Computed values

HSE06 predicts that rhombohedral ZnLaPO (space group #166) has a calculated band gap of 1.99 eV. Experiment gives ZnLaPO (phase not stated) an optical gap of 1.7 eV (direct allowed; weak absorption tail below 3 eV, assigned with bulk data and calculations, optical absorption). LDA gives cubic Ir₃RuSr₈ (space group #221) a volume of 28.6 Å³/atom. B3LYP gives YCuSnSe2S (space group Cc) (+2.4% biaxial strain in the (100) plane, other dimensions held) a calculated band gap of 2.44 eV. r²SCAN gives Zr2Ti2PbGa (space group I4mm) a volume of 20.3 Å³/atom. r2SCAN+D3(BJ) predicts that triclinic AlCuCOCl₄ (space group #2) (+1% uniaxial strain along [100], other dimensions held) (remark: without LO-TO splitting) has a highest zone-center phonon frequency of 2167 cm-1. MACE-MPA-0 (machine-learned potential) gives hexagonal Mg₃BN₃ (space group #176) a lowest optical phonon at the zone centre (negative if imaginary) of 210.8 cm⁻¹. r²SCAN gives orthorhombic PtW₅ (space group #65) a lowest optical phonon at the zone centre (negative if imaginary) of 39.89 cm⁻¹. r2SCAN+D4 gives orthorhombic Ga₃AgSr (space group #42) a volume of 21.0 Å³/atom. PBEsol+SOC predicts that TiRhNi2 (space group I4/mmm) (on the lattice of TiRhCu2) has a density of states within about 0.2 eV of the Fermi level of 1.131 states/eV per atom, a largest spin moment on one atom of 0.407 μB and a largest orbital moment on one atom, in size of 0.042 μB. OFR2 predicts that rhombohedral Pb₃HgSTe₃ (space group #160) has a calculated smallest direct gap of 0.848 eV. HSE12 gives tetragonal Bi₂Sr₄O (space group #107) a calculated smallest direct gap of 1.854 eV. optB86b-vdW gives monoclinic Pt₃AlLa₄Ge₄ (space group #5) (remark: doubtful: it includes the strain energy of another functional's geometry) an energy of mixing from LaAlGe and LaPtGe in the I41md structure of 12.36 meV/atom. HSE06 predicts that tetragonal PtNb₇ (space group #123) has an elastic constant C33 of 322.3 GPa, an elastic constant C44 of 66.62 GPa, a Poisson's ratio (Hill average) of 0.333, a longitudinal speed of sound in a polycrystal of 5.496 km/s, a transverse speed of sound in a polycrystal of 2.753 km/s and an elastic Debye temperature of 354.8 K. LDA predicts that SnSe2 (space group I4/mmm) has a volume of 23.6 Å³/atom. Experimentally, SnSe2 (P-3m1) has a volume of 25.74 Å³/atom (diffraction). r²SCAN gives Ag2Al (space group Cmcm) a phonon-limited resistivity at 300 K of 6.6 μΩ cm. Experimentally, Ag2Al (P63/mmc) has a resistivity of 29.7 μΩ cm (298 K). r2SCAN+D3(BJ) gives monoclinic CdCa₂I₂Br₄ (space group #12) a mean distance from I to its 3 nearest neighbours of 3.053 Å and a mean distance from Br to its 3 nearest neighbours of 2.882 Å. PBEsol gives tetragonal PtNb (space group #123) an elastic constant C13 of 185.6 GPa, an elastic constant C33 of 434.9 GPa, an elastic constant C44 of 168.5 GPa, a Poisson's ratio (Hill average) of 0.286, a longitudinal speed of sound in a polycrystal of 5.316 km/s and a transverse speed of sound in a polycrystal of 2.908 km/s. HSE06 gives monoclinic Ir₃Cr (space group #10) (remark: not the ground state) a formation energy of -0.12 eV/atom. HSE12 predicts that Hg3ZnTe4 (space group Amm2) (at 4 GPa) has a calculated band gap of 0.91 eV. PBEsol gives orthorhombic Si₂ZrTiO₈ (space group #44) a lowest optical phonon at the zone centre (negative if imaginary) of -217.2 cm⁻¹. r²SCAN gives rhombohedral Zn₃AuCd₂ (space group #166) a resistivity from phonons at 300 K (in the basal plane) of 16.54 μΩ cm, a resistivity from phonons at 300 K (along c) of 20.98 μΩ cm, an electron-phonon coupling constant λ of 0.688 and an electrons' mean free path at 300 K of 8.502 nm. rev-vdW-DF2 gives 1T-TaSe₂ (space group #164) (-1% uniaxial strain along [1-100]) (remark: without LO-TO splitting) a highest zone-center phonon frequency of 262 cm-1. r²SCAN predicts that tetragonal Co₂ScYMg (space group #119) has a volume of 18.4 Å³/atom. LDA predicts that tetragonal Ni₂Co (space group #139) (+1% biaxial strain in the (001) plane) has a density of states within about 0.2 eV of the Fermi level of 1.052 states/eV per atom, a mean Fermi velocity of 3.232 10⁵ m/s, a spin polarisation near the Fermi level of -69.79 % and a largest spin moment on one atom of 1.778 μB. BEEF-vdW gives tetragonal W₅Ta₃ (space group #119) a formation energy of -0.08 eV/atom. PBEsol gives chalcostibite CuSbS₂ (space group #62) (+0.5% uniaxial strain along [001]) an energy relative to the unstrained cell of 0.112 meV/atom and a uniaxial stress, positive in tension of 0.354 GPa. r²SCAN predicts that CdCN2 (space group I-4m2) has a lattice constant a of 3.704 Å, a lattice constant c of 9.751 Å, a density of 3.784 g/cm³ and a mean distance to the nearest neighbour of 1.472 Å. DD-RSH-CAM predicts that monoclinic Zn₄Se₃Te (space group #8) has a calculated band gap of 2.33 eV. LDA gives hexagonal SbSeI (space group #186) a volume of 30.6 Å³/atom. Experimentally, SbSeI (Pnma) has a volume of 31.15 Å³/atom (diffraction). r²SCAN gives monoclinic HgSb₂Se₂Cl₂ (space group #12) (+2.4% biaxial strain in the (001) plane) (remark: doubtful) a mean electronic relative permittivity of 7.758 and a long-wavelength refractive index (mean over directions) of 2.785. r2SCAN+D3(BJ)-ATM predicts that rhombohedral Ta₂Ba₃O₈ (space group #166) has a mean electron effective mass of 0.44 m_e. PBEsol gives monoclinic Mo₅W₃ (space group #5) a bulk modulus of 297 GPa.